Calculated properties

Task: estimate the sX-LDA result for B2AsSb (space group R3m).
Answer: calculated minimum vertical band gap 1.781 eV

Q: What does PET-OMat-S (machine-learned potential) give for In2MgSc3 (space group P4/mmm, no. 123)?
A: The volume is 22.7 A^3/atom.

Task: estimate the HSE12s result for TaZrV2N4 (space group Pmm2).
Answer: volume 9.9 A^3/atom

Q: What does PET-MAD-S 1.6 (machine-learned potential) give for wurtzite CdSe (+1.12% [1-100]/[0001] shear strain)?
A: The strain energy per atom is 0.178 meV per atom and the shear stress σ_s is 0.162 GPa.

Q: What does GW (G0W0@HSE06) give for AlAs4Ga3 (space group Amm2, no. 38)?
A: The calculated E_gap is 1.95 eV.
As measured, Ga0.75Al0.25As (alloy, F-43m) has a band gap of 1.81 eV (film, 300 K, direct, reflectivity).

Task: estimate the MACE-MPA-0 (machine-learned potential) result for CdHgSe2Te4Zn4 (space group C2, no. 5).
Answer: volume 30.0 A^3/atom

Q: What does EAM (force field) give for AgCuAl (space group P-3m1)?
A: The elastic stiffness coefficient c11 is 111.0 GPa, the elastic stiffness coefficient c12 is 70.65 GPa, the elastic stiffness coefficient c13 is 60.48 GPa, the elastic stiffness coefficient c33 is 161.4 GPa and the elastic stiffness coefficient c44 is 5.13 GPa.

Q: What does SevenNet-0 (machine-learned potential) give for AuNiSb2 (space group P-3m1, no. 164)?
A: The elastic stiffness coefficient c44 is 17.29 GPa, the ν (Hill average) is 0.404, the polycrystalline longitudinal sound velocity is 3.399 km s⁻¹, the v_t (polycrystal) is 1.367 km s⁻¹ and the Debye temperature from elastic wave velocities is 167.0 K.

Task: estimate the DFT-PBEsol result for MgZn3O4 (space group P3m1) (+2.25% uniaxial strain along [0001]).
Answer: calculated minimum vertical band gap 1.091 eV
When MgZn3O4 (alloy, P63mc) is measured, the band gap is 3.83 eV (film, optical absorption).

Task: estimate the DFT-HSE06 result for AlAs4GaMgSn (space group I-4, no. 82) (at 2 gigapascals).
Answer: min. optical phonon freq. at Γ (imag. as negative) 72.82 cm⁻¹

Q: What does DFT-PBEsol give for AsLu2O2SbZn2 (space group P4mm, no. 99)?
A: The min. optical phonon freq. at Γ (imag. as negative) is 44.69 cm⁻¹, the isotropic average of the lattice thermal conductivity tensor at 300 K is 2.603 W m-1 K-1, the κ_L perpendicular to c at 300 K is 3.252 W m-1 K-1 and the mean phonon thermal conductivity κ_ph at 300 K, excluding phonon-isotope scattering is 2.611 W m-1 K-1.

Q: What does DFT-PBEsol give for PRhTi (space group P-62m, no. 189) (remark: doubtful)?
A: The phonon-induced electrical resistivity parallel to the basal plane at 300 K is 129.2 micro-ohm cm, the c-axis ρ_e-ph at 300 K is 95.24 micro-ohm cm, the electron-phonon coupling strength λ is 0.378 and the electronic mean free path at T = 300 K is 3.018 nm.

Q: What does DFT-r2SCAN give for Al5AsSb4 (space group I-4m2, no. 119)?
A: The calculated minimum vertical band gap is 1.262 eV.

Q: What does DFT-HSE06 give for Cd4MgSeTe4 (space group Imm2, no. 44)?
A: The calculated minimum vertical band gap is 1.670 eV.

Task: estimate the optB88-vdW result for BiCa2Cl (space group R-3m, no. 166) (remark: without LO-TO splitting).
Answer: maximum zone-center phonon frequency (no LO-TO splitting) 199 cm⁻¹

Task: estimate the HSEsol result for Ag2CdSnS4 (space group I-42m) (on the lattice of Ag2ZnSnS4).
Answer: calculated E_gap 1.29 eV

Q: What does PET-OMat-S (machine-learned potential) give for AuCuSnZr (space group Pmmm, no. 47)?
A: The Voigt–Reuss–Hill shear modulus is 34.44 GPa, the Young's modulus (Voigt–Reuss–Hill average) is 92.84 GPa, the ν (Hill average) is 0.348, the polycrystalline longitudinal sound velocity is 3.764 km s⁻¹, the v_t (polycrystal) is 1.818 km s⁻¹ and the Debye temperature from elastic wave velocities is 229.0 K.

Task: estimate the DFT-r2SCAN result for Mg2SSe (space group I-42d) (-3% biaxial strain in the (001) plane).
Answer: min. optical phonon freq. at Γ (imag. as negative) 89.24 cm⁻¹, isotropic average of the lattice thermal conductivity tensor at 300 K 13.74 W m-1 K-1, κ_L perpendicular to c at 300 K 13.58 W m-1 K-1, c-axis κ_lat at 300 K 14.04 W m-1 K-1 and mean phonon thermal conductivity κ_ph at 300 K, excluding phonon-isotope scattering 14.44 W m-1 K-1

Q: What does optB88-vdW give for Hf4AuC2As (space group P-6m2)?
A: The near-Fermi-level density of states (DOS, window half-width ≈ 0.2 eV) is 0.435 states/eV per atom.

Task: estimate the DFT-HSE06 result for hexagonal BaCl2.
Answer: calculated E_gap 5.80 eV

Task: estimate the DFT-HSE06 result for In2Ir (space group Fm-3m, no. 225).
Answer: near-Fermi-level density of states (DOS, window half-width ≈ 0.2 eV) 0.423 states/eV per atom and average Fermi velocity 9.858 10⁵ m/s

Q: What does MACE-MPA-0 (machine-learned potential) give for Ag4GeNi4 (space group I4/mmm, no. 139)?
A: The bulk elastic modulus is 111 GPa.

Q: What does DFT-HSE06 give for Al3InS4Se2 (space group Cm)?
A: The min. optical phonon freq. at Γ (imag. as negative) is 55.41 cm⁻¹.

Q: What does DFT-PBEsol give for SSeTeZn3 (space group Cm, no. 8) (+1.12% [001]/[010] shear strain)?
A: The calculated minimum vertical band gap is 1.059 eV.